First-principles data

| Formula | Space group | Case | Method | Remark | Result | experiment |
|---|---|---|---|---|---|---|
| trigonal ZrTiPtS$_6$ | P3m1 | - | r2SCAN+D3(BJ) | - | frequency of the lowest Γ-point optical mode (negative values denote imaginary frequencies) 27.53 cm⁻¹ | - |
| wurtzite GaN | P63mc | - | PBEsol+D3 | - | cell volume per atom 11.4 A^3/atom | volume 11.52 Å³/atom (diffraction) |
| CdP2 | Pna21 | - | DFT (PBEsol) | - | B$_0$ 64 GPa | - |
| Al5P3Sb2 | Imm2 | - | DFT (r2SCAN) | - | D$_{calc}$ 3.298 g/cc; nearest-neighbor distance averaged over all atoms 2.426 Å; cell parameter a 4.062 Å; length of lattice vector b 20.44 Å; length of lattice vector c 5.715 Å; average distance from the Al site to its 4 nearest neighbors 2.495 Å | - |
| hexagonal Sc$_2$SbBi | P6$_3$/mmc | (0001) biaxial strain, ε = +1% | BEEF-vdW | - | cell volume per atom 27.4 A^3/atom | - |
| tetragonal MgZrCd | P4/nmm | - | DFT (PBEsol) | - | ab-plane ρ × λ 11.86 10⁻¹⁶ Ω m²; (ρλ)_c 25.78 10⁻¹⁶ Ω m²; VRH Poisson's ratio 0.274; longitudinal wave velocity of the polycrystalline aggregate 4.389 km/s; speed of sound (shear waves, polycrystal) 2.450 km/s; θ$_D$^el 293.8 K | - |
| monoclinic HfMoGe$_4$ | C2/m | - | DFT (PBEsol) | without LO-TO splitting | highest-frequency Γ mode without LO–TO splitting 228 cm⁻¹ | - |
| tetragonal HfTiSb | P4/nmm | - | DFT (PBEsol) | - | E$_f$ -0.57 eV/atom | - |
| TaTiN2 | P321 | on the lattice of TaMoN2 | WC | - | near-Fermi-level density of states (DOS, window half-width ≈ 0.4 eV) 0.425 states/eV per atom | - |
| Nb6Mn4CoPd | I4/mmm | - | DFT (PBEsol) | - | frequency of the lowest Γ-point optical mode (negative values denote imaginary frequencies) 69.16 cm⁻¹ | - |
| monoclinic AgSb$_3$O$_6$ | P2/m | - | DFT (LDA) | - | frequency of the lowest Γ-point optical mode (negative values denote imaginary frequencies) -227.9 cm⁻¹ | - |
| trigonal Ca$_3$Zn$_5$O$_8$ | P3m1 | - | DFT (PBEsol) | without LO-TO splitting | highest-frequency Γ mode without LO–TO splitting 602 cm⁻¹ | - |